Q: What does PET-MAD-S 1.6 (machine-learned potential) give for orthorhombic WTaN2 (space group No. 44) (+1% isotropic strain within the (001) plane)?
A: The cell volume per atom is 10.6 Å³ per atom.

Q: What does BLYP+D3 give for orthorhombic ZnPbCs2Br6 (space group No. 25)?
A: The cell volume per atom is 38.4 Å³ per atom.

Task: estimate the PBEsol result for trigonal Bi2Mg2Ca (space group No. 164) (-0.5% isotropic strain within the (0001) plane).
Answer: cell volume per atom 29.3 Å³ per atom
Experiment gives unstrained Bi2Mg2Ca (P-3m1) a volume of 29.57 Å³/atom (173 K, diffraction).

Task: estimate the BLYP result for trigonal ordered Cd0.5Zn0.5Te (space group No. 156) (+1% isotropic strain within the (0001) plane).
Answer: cell volume per atom 35.7 Å³ per atom

Task: estimate the GFN1-xTB (tight binding) result for hexagonal MoTiS4 (space group No. 187) (uniaxial strain ε = -1.5% along [1-100]) (remark: doubtful: it relaxed to a cell whose proportions differ from the given one's by over 8%).
Answer: cell volume per atom 17.5 Å³ per atom

Task: estimate the r²SCAN result for AlB2-type vanadium diboride.
Answer: cell volume per atom 7.8 Å³ per atom
In experiments on VB2 (P6/mmm), the volume is 7.82 Å³/atom (diffraction).

Q: What does MACE-MPA-0 (machine-learned potential) give for orthorhombic AlMn2C2 (space group No. 65) (remark: doubtful: it relaxed to a cell whose proportions differ from the given one's by over 8%)?
A: The cell volume per atom is 8.6 Å³ per atom.

Q: What does PBEsol give for trigonal Al2Cu9Ni (space group No. 164) (at 2.5 GPa)?
A: The cell volume per atom is 11.5 Å³ per atom.

Q: What does MACE-MPA-0 (machine-learned potential) give for cubic BiAuLi2 (space group No. 216) (at 5 GPa)?
A: The cell volume per atom is 18.0 Å³ per atom.
As measured, BiAuLi2 (F-43m) at ambient pressure has a volume of 18.38 Å³/atom (diffraction).

Q: What does PBEsol give for orthorhombic W2TaN3 (space group No. 38) (-1.5% isotropic strain within the (100) plane)?
A: The cell volume per atom is 10.1 Å³ per atom.

Q: What does PET-MAD-S 1.6 (machine-learned potential) give for BiGa3Al2N6 (space group P3m1)?
A: The cell volume per atom is 12.3 Å³ per atom.

Q: What does Stillinger-Weber (force field) give for hexagonal ZnTe (zinc telluride) (space group No. 186) (uniaxial strain ε = -0.5% along [0001])?
A: The cell volume per atom is 28.3 Å³ per atom.
Measurements on unstrained ZnTe (F-43m) find a volume of 28.22 Å³/atom (diffraction).

Q: What does r²SCAN give for La2TiFeO6 (space group Amm2)?
A: The cell volume per atom is 19.6 Å³ per atom.

Q: What does SevenNet-l3i5 (machine-learned potential) give for tetragonal SnTi2PbO6 (space group No. 123) (at 12 GPa)?
A: The cell volume per atom is 11.7 Å³ per atom.

Q: What does PBEsol give for hexagonal SnZnSc2O6 (space group No. 187)?
A: The cell volume per atom is 12.0 Å³ per atom.

Q: What does WC give for cubic AlTi3Si (space group No. 221)?
A: The cell volume per atom is 18.9 Å³ per atom.

Task: estimate the MACE-MPA-0 (machine-learned potential) result for MAX-phase Nb2CGa.
Answer: cell volume per atom 14.8 Å³ per atom

Q: What does PBEsol give for tetragonal Al2GaYN4 (space group No. 111) (uniaxial strain ε = -0.5% along [001])?
A: The cell volume per atom is 12.4 Å³ per atom.

Task: estimate the CHGNet 0.3.0 (machine-learned potential) result for double perovskite TiLa2MgO6 (uniaxial strain ε = +0.8% along [100]).
Answer: cell volume per atom 12.5 Å³ per atom
Experiment gives unstrained TiLa2MgO6 (P21/c) a volume of 12.10 Å³/atom (diffraction).

Task: estimate the r²SCAN result for B2 TiRu (space group Pm-3m).
Answer: cell volume per atom 14.5 Å³ per atom
As measured, it has a volume of 14.47 Å³/atom (diffraction).

Task: estimate the PBEsol result for cubic Mg2Zr (space group No. 227).
Answer: cell volume per atom 21.5 Å³ per atom

Task: estimate the PET-OMat-S (machine-learned potential) result for cubic perovskite strontium stannate.
Answer: cell volume per atom 13.9 Å³ per atom
Experimentally, SrSnO3 (Pnma) has a volume of 13.13 Å³/atom (diffraction).

Q: What does r²SCAN give for Cd6TeS3Se2 (space group Cm) (+0.5% biaxial strain in the (001) plane)?
A: The cell volume per atom is 28.1 Å³ per atom.

Task: estimate the MACE-MPA-0 (machine-learned potential) result for tetragonal Sn2LaNaO6 (space group No. 121) (+1% isotropic strain within the (110) plane).
Answer: cell volume per atom 13.4 Å³ per atom